Computed values

PBEsol gives ZnHgMg2Te3Se [Pm] a compression modulus of 43 GPa.

r2SCAN gives Zr2SSe3 [C2/m] (remark: doubtful: it includes the strain energy of another functional's geometry) a ΔEf of -1.64 eV atom⁻¹.

PBEsol gives Cu2GeS2Te [Imm2] (+2% uniaxial strain along [010], other dimensions held) a strain energy Es of 3.186 meV atom⁻¹ and a tension-positive uniaxial stress of 2.469 GPa.

TPSS predicts that ScBr2I [P63/mmc] has a D(E) averaged from about 0.2 eV below to about 0.2 eV above EF of 0.767 states/eV per atom.

HSE06 predicts that ScGe [Cmcm] (+1.6% biaxial strain in the (001) plane) has a D(E) averaged from about 0.2 eV below to about 0.2 eV above EF of 0.382 states/eV per atom, an average Fermi velocity of 5.899 10⁵ m/s, a strain energy Es of 6.075 meV atom⁻¹ and a direction-averaged in-plane stress σip (positive for tension) of 3.079 GPa.

PET-OMAD-S (machine-learned potential) gives Pt2MoW [Pmmm] a ΔEf of -0.26 eV atom⁻¹.

r2SCAN predicts that Cu2IrTi [P4/nmm] has a ΔEf of -0.34 eV atom⁻¹.

PBEsol gives tetragonal WCaO4 a volume per atom of 12.8 A^3/atom. In the lab, WCaO4 (I41/a) shows a volume of 13.03 Å³/atom (diffraction).

HSE06 predicts that Ba2La2O5 [C2/m] has a minimum optical phonon frequency ω_min at the Γ point (imaginary modes negative) of 67.61 cm⁻¹.

CHGNet 0.3.0+D3(BJ) (machine-learned potential) gives NiSrF6 [R-3] a volume per atom of 13.5 A^3/atom. Experimentally, NiSrF6 (R-3m) has a volume of 12.02 Å³/atom (diffraction).

PBEsol predicts that LiF2H [P63/mmc] has a volume per atom of 8.4 A^3/atom.

PBEsol predicts that RuPd5Ta2Si4 [I4/mmm] (remark: doubtful: the cell and its end members may not have kept one structure) has a formation energy referenced to the P4/mmm phases of TaRu3Si2 and TaPd3Si2 of 19.15 meV atom⁻¹.

HSE06 gives Bi2SnIn2 [C2/m] (-1% biaxial strain in the (100) plane) a calculated E_gap of 0.00 eV.

r²SCAN+SOC gives SnGa2Ni2 [P-3m1] a D(E) averaged from about 0.2 eV below to about 0.2 eV above EF of 0.237 states/eV per atom.

optB86b-vdW predicts that NbW3 [Immm] has a volume per atom of 16.3 A^3/atom.

SOGGA predicts that Al6Pt3Nb2Ta [Cmmm] has a volume per atom of 15.2 A^3/atom.

r2SCAN gives In2Au [P4/mmm] (remark: doubtful) an average Fermi velocity of 10.39 10⁵ m/s.

PET-OMAD-S (machine-learned potential) predicts that Ta5NbC6 [P-62m] has a ΔEf of -0.20 eV atom⁻¹.

PBEsol predicts that PdNiV4 [Cmmm] (+3% biaxial strain in the (001) plane, other dimensions held) has a D(E) averaged from about 0.2 eV below to about 0.2 eV above EF of 1.137 states/eV per atom, a strain energy Es of 30.23 meV atom⁻¹ and a direction-averaged in-plane stress σip (positive for tension) of 11.76 GPa.

PBEsol predicts that CdHgTe2 [P-4m2] (3 + 3 superlattice) has a volume per atom of 34.4 A^3/atom.

SCAN+rVV10 gives NbP2 [C2/m] (-0.5% biaxial strain in the (001) plane) a volume per atom of 15.8 A^3/atom.

r2SCAN gives Al2PAs [P3m1] (-1.2% biaxial strain in the (0001) plane) a calculated minimum direct band gap of 2.658 eV.

HSE12s predicts that cubic Al3Ti (remark: without LO-TO splitting) has a maximum zone-center phonon frequency (no LO-TO splitting) of 357 cm⁻¹.

PBEsol gives GaAl2Mo3Sb3 [Fmm2] a D(E) averaged from about 0.4 eV below to about 0.4 eV above EF of 0.204 states/eV per atom, a Hill-averaged shear modulus GH of 121.9 GPa, an E_VRH of 289.9 GPa, a highest zone-center phonon frequency of the computed cell of 332.2 cm⁻¹, a formation energy referenced to the I4mm phases of MoAlSb and MoGaSb of 1.598 meV atom⁻¹ and a Poisson's ratio (Hill) of 0.189.